Simulation summary

CdC2N2Se2 in C2/c by PET-OMat-S (machine-learned potential) -> volume per atom 24 Å³/atom
Ti3C2P in P63/mmc, hexagonal by HSE06 hybrid DFT -> volume per atom 12 Å³/atom
PtSeSO8 in Cm, monoclinic, +1.6% biaxial strain in the (010) plane by r2SCAN+D3(BJ) -> volume per atom 14 Å³/atom
AlScIn2O6 in R-3, rhombohedral by PET-OMat-S (machine-learned potential) -> volume per atom 12 Å³/atom
In4AuPd in P4/mmm, tetragonal by HSEsol -> volume per atom 22 Å³/atom
Na2K2SSe in P4mm, tetragonal by r2SCAN meta-GGA -> volume per atom 27 Å³/atom
Ti2Te in I4/mmm, tetragonal by r2SCAN meta-GGA -> volume per atom 18 Å³/atom
GaCuC4P2N2 in Cmm2, orthorhombic by PET-OMAD-S (machine-learned potential) -> volume per atom 24 Å³/atom
H5NCl2 in Imm2, orthorhombic, at 8 GPa by r2SCAN+D3(BJ) -> volume per atom 11 Å³/atom
Pt5SiP in P4/mmm, tetragonal by HSE12 -> volume per atom 15 Å³/atom
Ti3ZrHf2N6 in C2/m, monoclinic by PET-OMat-S (machine-learned potential) -> volume per atom 11 Å³/atom
HgZn3S4 in P-43m, cubic by r2SCAN meta-GGA -> volume per atom 21 Å³/atom
ZnBiAsSe in R3m by HSE06 hybrid DFT -> volume per atom 30 Å³/atom
WAl2O6 in P-31m, trigonal, -3.6% biaxial strain in the (0001) plane by PET-OMat-S (machine-learned potential) -> volume per atom 9 Å³/atom
AlWNb in Cmcm, orthorhombic by optB88-vdW -> volume per atom 17 Å³/atom
trigonal barium disilicide in P-3m1, trigonal, -0.75% biaxial strain in the (11-20) plane by r2SCAN+SOC -> volume per atom 25 Å³/atom; vs expt.: unstrained BaSi2 (P-3m1): volume = 25.20 Å³/atom (diffraction)
Al2Ga2BAs5 in R3m, rhombohedral, +1% biaxial strain in the (10-10) plane by PET-OMat-S+D3(BJ) (machine-learned potential) -> volume per atom 21 Å³/atom
titanium trialuminide in P-1, triclinic by PET-OMat-S (machine-learned potential) -> volume per atom 16 Å³/atom
HfLaNaO4 in P4/nmm, tetragonal by DFT (PBEsol) -> volume per atom 15 Å³/atom
Cu2PtNb in P4/mmm, tetragonal by DFT (PBEsol) -> volume per atom 14 Å³/atom
Ta2Ir in I4/mmm by DFT-LDA -> volume per atom 16 Å³/atom
HgSiSe in Pmn21 by r2SCAN meta-GGA -> volume per atom 25 Å³/atom
NaCa2PO in P4/mmm by SOGGA -> volume per atom 18 Å³/atom
Al5PAsSb3 in Imm2, orthorhombic by MS0 -> volume per atom 26 Å³/atom
VIn3Se4 in I-43m, cubic by rVV10 -> volume per atom 29 Å³/atom
Zn2NiCo in P4/mmm, tetragonal by r2SCAN+rVV10 -> volume per atom 11 Å³/atom
LiZr5 in P4/mmm, tetragonal by HISS -> volume per atom 23 Å³/atom
RhZrHf2 in P4/mmm, tetragonal by SG4 -> volume per atom 19 Å³/atom
AuGeAs in P3m1, trigonal by DFT (PBEsol) -> volume per atom 19 Å³/atom
LiInSSe in I212121, -3% uniaxial strain along [100] by r2SCAN meta-GGA -> volume per atom 24 Å³/atom
Al3CuPtRu in I4/mmm, tetragonal by PET-MAD-S 1.6 (machine-learned potential) -> volume per atom 13 Å³/atom
SnBaSc2O6 in R3, rhombohedral by DFT-LDA -> volume per atom 13 Å³/atom